Computed values

Q: What does PBEsol+DMFT give for a (100)-oriented Ag₃MnS₄ surface (I-42m, tetragonal) (film 5.6 angstroms in thickness)?
A: The computed bandgap energy is 0.00 eV.

Q: What does HSE06 give for a (101)-oriented Sn₂Cu₄Sr surface (I4/mcm, tetragonal) (film 5.6 angstroms in thickness)?
A: The computed bandgap energy is 0.00 eV.

Task: estimate the HSEsol result for a (11-20)-oriented Zn₂Au₂YSr surface (P-3m1, trigonal) (film 4.5 angstroms in thickness).
Answer: computed bandgap energy 0.00 eV

Q: What does rev-vdW-DF2 give for a sheet of NbTi2SnS8 (C2) (1 layer)?
A: The computed bandgap energy is 0.00 eV.

Q: What does HSE06 give for a (111) slab of Ga₆FeY₂ (thickness ≈ 15 Å, indices referred to the ordered cell)?
A: The computed bandgap energy is 0.00 eV.

Task: estimate the r²SCAN result for a (10-11)-oriented Co₅Te₆ surface (R-3, rhombohedral) (film 10.8 angstroms in thickness).
Answer: computed bandgap energy 0.00 eV

Q: What does HISS+SOC give for the (100) surface of La2SnSe5 (Pbam) (8.1 Å film)?
A: The computed bandgap energy is 1.23 eV.
Experimentally, bulk La2SnSe5 (phase not stated) has an optical gap of 1.65 eV.

Task: estimate the HSE06 result for the (110) surface of SrY4In5 (P4/mmm) (8.0 Å film).
Answer: computed bandgap energy 0.00 eV

Q: What does LDA+SOC give for a (111)-oriented UN₂ surface (Fm-3m, cubic) (film 9.0 angstroms in thickness)?
A: The computed bandgap energy is 0.74 eV.

Task: estimate the HSE06 result for scrutinyite-type SnO₂.
Answer: computed bandgap energy 3.19 eV
Experimentally, SnO2 (Pbcn) has a band gap of 3.74 eV (film, optical transmission).

Q: What does HISS give for a (001)-oriented BiInAg surface (Immm, orthorhombic) (film 5.9 angstroms in thickness)?
A: The computed bandgap energy is 0.00 eV.

Q: What does HSE06 give for In₂AgSc₃ (P4/mmm, tetragonal)?
A: The computed bandgap energy is 0.00 eV.

Q: What does r²SCAN give for a (101)-oriented Al₂Sr₃O₆ surface (I4/mmm, tetragonal) (film 3.7 angstroms in thickness)?
A: The computed bandgap energy is 3.21 eV.
In the lab, bulk Al2Sr3O6 (Pa-3) shows a band gap of 6.3 eV.

Q: What does HSE06 give for a (110)-oriented Ir₅Cr surface (P4/mmm, tetragonal) (film 3.8 angstroms in thickness)?
A: The computed bandgap energy is 0.00 eV.

Q: What does HSE06 give for a (001) slab of LaBa₂O₃ (thickness ≈ 12 Å, indices referred to the ordered cell)?
A: The computed bandgap energy is 0.00 eV.

Q: What does HSE06+D3(BJ) give for SnVMo₂S₈ (Imm2, orthorhombic)?
A: The computed bandgap energy is 0.00 eV.

Q: What does LDA give for Ge₂TeSe (P4/mmm, tetragonal)?
A: The computed bandgap energy is 0.00 eV.

Task: estimate the PBEsol+U result for Mg₂Cu₄SiGeSe₄S₄ (Amm2, orthorhombic).
Answer: computed bandgap energy 1.06 eV

Task: estimate the PBEsol result for the (110) surface of Ta2VFe (P4/mmm) (4.3 Å film).
Answer: computed bandgap energy 0.00 eV

Task: estimate the BEEF-vdW result for PtS (Fm-3m).
Answer: computed bandgap energy 0.00 eV
As measured, PtS (P42/mmc) has a band gap of 0.64 eV (thermal gap).

Q: What does r²SCAN give for ZrCr3Mo3P4 (P-6m2)?
A: The computed bandgap energy is 0.00 eV.

Q: What does r²SCAN give for Rh₃Cr (P-6m2, hexagonal)?
A: The computed bandgap energy is 0.00 eV.

Q: What does HSE06 give for a (100)-oriented Nb₄Ti surface (C2/m, monoclinic) (film 6.7 angstroms in thickness)?
A: The computed bandgap energy is 0.00 eV.

Task: estimate the PBEsol result for a (100)-oriented RhCaSi surface (P4/nmm, tetragonal) (film 10.2 angstroms in thickness).
Answer: computed bandgap energy 0.00 eV